Pb5C3Ge2 (R3m) by LDA → formation enthalpy 0.6 eV atom⁻¹
ordered MgS0.25Se0.5Te0.25 (Amm2) by PET-OMAD-S (machine-learned potential) (remark: without LO-TO splitting) → highest-frequency Γ mode without LO–TO splitting 310 cm⁻¹
Co3NiSi4 (R3) by LDA → mean atomic volume 10 Å³/atom
ZrLi (P4/nmm) by r2SCAN → mean atomic volume 22 Å³/atom
RbAlO2 (Fd-3m) by PBE → mean atomic volume 17 Å³/atom; vs observed: volume 15.47 Å³/atom (diffraction)
Ta (Im-3m) by PBEsol → average DOS within approximately ±0.2 eV of the Fermi level 1.308 states/eV per atom, mean Fermi speed 6.117 10⁵ m/s
RuAuGe2 (Pmn2_1) by PBEsol → formation enthalpy -0.1 eV atom⁻¹
Au2BiGaO4 (P-3m1) by MACE-MPA-0 (machine-learned potential) → mean atomic volume 16 Å³/atom
BaSrIrO4 (I4mm), +1.5% shear strain between [110] and [001] by PBEsol → average DOS within approximately ±0.2 eV of the Fermi level 0.533 states/eV per atom, elastic strain energy 0.526 meV atom⁻¹, τ 0.785 GPa
CsBe2BO3F2 (R32) by r²SCAN+D3(BJ) (remark: doubtful) → harmonic average of the effective mass of holes over crystal directions 2.585 m0
Ti2CS2 (I4/mmm), +1% biaxial strain in the (001) plane, other dimensions held by LDA (VWN) → theoretical bandgap 0.0 eV
RuNiSi4 (P4/mmm) by MACE-MPA-0 (machine-learned potential) (remark: doubtful: it relaxed to a cell whose proportions differ from the given one's by over 8%) → mean atomic volume 14 Å³/atom
ordered Ba0.5Ca0.5TiO3 (Imm2) by PBE → me* 0.92 m0
Hf2Au (I4/mmm), +1.5% biaxial strain in the (001) plane by LDA → average DOS within approximately ±0.2 eV of the Fermi level 0.410 states/eV per atom, mean Fermi speed 4.410 10⁵ m/s
H2CdGeO4 (Pm) by PBEsol → mean atomic volume 9 Å³/atom
InGaAlSb3 (P3m1) by PET-OMat-S (machine-learned potential) → Hill shear modulus 22.18 GPa, Young's modulus (Voigt–Reuss–Hill average) 56.64 GPa, elastic constant C11 74.92 GPa, elastic constant C12 27.45 GPa, elastic constant C13 23.22 GPa, elastic constant C33 83.26 GPa